Simulation summary

compound	symmetry	system	functional	remark	result	experiment
NbO2 (niobium(IV) oxide)	Pbca	-	PBEsol	-	average volume per atom 11.5 Å³ per atom	NbO2 (I41/a): volume 11.72 Å³/atom (diffraction)
Al2Pd5Np	I4/mmm	-	PBEsol	not the ground state	near-Fermi-level density of states (DOS, window half-width ≈ 0.2 eV) 1.125 states/eV per atom; spin polarization P close to the Fermi level 79.78 %; maximum local spin moment 3.307 μB	-
Ni5Mn4	I4/mmm	-	r2SCAN	not the ground state	calculated density 7.753 g/cm^3; ⟨dNN⟩ 2.442 Å; cell length a 7.722 Å; lattice parameter c 3.687 Å; mean bond length between the Mn site and its 12 nearest neighbours 2.638 Å	-
InGaPSb	R3m	-1.5% uniaxial strain along [11-20]	PBEsol	-	average volume per atom 26.8 Å³ per atom	-